DFT results

At the optB86b-vdW level, laitakarite (Bi₄Se₂S) shows a mean atomic volume of 29.7 Å³ per atom. At the GFN1-xTB (tight binding) level, InGa₃N₃As [Cm, no. 8] ((010) biaxial strain, ε = +3%) shows a mean atomic volume of 16.5 Å³ per atom. According to GFN1-xTB (tight binding), the tin silicide SnSi₇ [Pmm2, no. 25] has a mean atomic volume of 23.0 Å³ per atom. According to PBEsol, GeSi₂C₃ [P3m1, no. 156] has a mean atomic volume of 10.8 Å³ per atom. At the HISS level, the aluminum gallium telluride AlGa₃Te₄ [Pm-3m, no. 221] shows a mean atomic volume of 24.7 Å³ per atom. According to PBEsol, Mg2Nb2Ti [I4/mmm] has a mean atomic volume of 18.5 Å³ per atom. According to PET-OMat-S (machine-learned potential), MoRh [P2/m] has a mean atomic volume of 14.7 Å³ per atom. At the PBEsol level, AgSF₆ [Fm-3m, no. 225] shows a mean atomic volume of 16.8 Å³ per atom. According to SevenNet-0 (machine-learned potential), BiAsO₄ [Pbcn, no. 60] has a mean atomic volume of 13.6 Å³ per atom. When BiAsO4 (P21/c) is measured, the volume is 13.35 Å³/atom (diffraction). At the LAK level, the Zr-Ir-In compound ZrIr₂In [P4/mmm, no. 123] shows a mean atomic volume of 17.8 Å³ per atom. According to HSE06, the yttrium gold zinc silicide Y₂AuZnSi₂ [P-6m2, no. 187] has a mean atomic volume of 20.3 Å³ per atom. According to r²SCAN+SOC, Ta2W3Ge [R-3m] has a mean atomic volume of 16.7 Å³ per atom.